At the r2SCAN level, MgCu$_{2}$GeSe$_{4}$ [I$\bar{4}$2m, No. 121] (under uniaxial strain of -1.5% in the [001] direction) shows an a-axis lattice constant of 5.752 angstrom, a length of lattice vector c of 10.89 angstrom, a mass density of 4.975 g/cc, an average nearest-neighbor distance ⟨d$_{NN}$⟩ of 2.425 angstrom, a min. Cu–1NN distance of 2.405 angstrom and a longest Cu bond length in the first coordination shell of 2.405 angstrom. At the r2SCAN level, ordered Mg$_{0.5}$Zn$_{0.5}$O [Cmmm, No. 65] shows an a-axis lattice constant of 7.766 angstrom, a unit-cell parameter b of 7.780 angstrom, a length of lattice vector c of 3.269 angstrom, a mass density of 4.092 g/cc, an average nearest-neighbor distance ⟨d$_{NN}$⟩ of 1.946 angstrom and a min. O–1NN distance of 1.936 angstrom. At the HSE06 level, Al$_{2}$PAsO$_{8}$ [Cmmm, No. 65] shows an a-axis lattice constant of 5.881 angstrom, a unit-cell parameter b of 6.271 angstrom, a length of lattice vector c of 5.489 angstrom, a mass density of 4.722 g/cc, an average nearest-neighbor distance ⟨d$_{NN}$⟩ of 1.747 angstrom and a min. P–1NN distance of 1.687 angstrom. According to r2SCAN, MgTaRuIr [F$\bar{4}$3m, No. 216] has an a-axis lattice constant of 6.238 angstrom, a mass density of 13.64 g/cc and an average nearest-neighbor distance ⟨d$_{NN}$⟩ of 2.701 angstrom. According to r2SCAN+D3(BJ), Ta$_{2}$Se [P4/nmm, No. 129] (under uniaxial strain of -0.8% in the [110] direction) has an a-axis lattice constant of 3.353 angstrom, a length of lattice vector c of 9.933 angstrom, a mass density of 13.11 g/cc, an average nearest-neighbor distance ⟨d$_{NN}$⟩ of 2.703 angstrom, a min. Ta–1NN distance of 2.650 angstrom and a longest Ta bond length in the first coordination shell of 3.353 angstrom. When unstrained Ta2Se (P4/nmm) is measured, a = 3.375, c = 9.832 Å (diffraction). According to r2SCAN, Ga2AlN2As [P3m1] has an a-axis lattice constant of 3.405 angstrom, a length of lattice vector c of 17.10 angstrom, a mass density of 5.211 g/cc, an average nearest-neighbor distance ⟨d$_{NN}$⟩ of 2.020 angstrom, a min. Ga–1NN distance of 1.953 angstrom and a longest Ga bond length in the first coordination shell of 2.039 angstrom. According to HSE06, defect stannite zinc gallium selenide has an a-axis lattice constant of 5.474 angstrom, a length of lattice vector c of 11.36 angstrom, a mass density of 5.082 g/cc, an average nearest-neighbor distance ⟨d$_{NN}$⟩ of 2.437 angstrom and an average distance from Se to its 3 nearest neighbors of 2.445 angstrom. In the lab, ZnGa2Se4 (defect chalcopyrite, I-4) shows a density of 5.21 g/cm³ (structure uncertain). At the HSE06 level, ordered PbS$_{0.25}$Se$_{0.5}$Te$_{0.25}$ [R3m, No. 160] (pressurized to 4 GPa) shows an a-axis lattice constant of 4.288 angstrom, a length of lattice vector c of 41.99 angstrom, a mass density of 8.543 g/cc, an average nearest-neighbor distance ⟨d$_{NN}$⟩ of 3.005 angstrom, a min. S–1NN distance of 2.941 angstrom and a longest S bond length in the first coordination shell of 2.946 angstrom.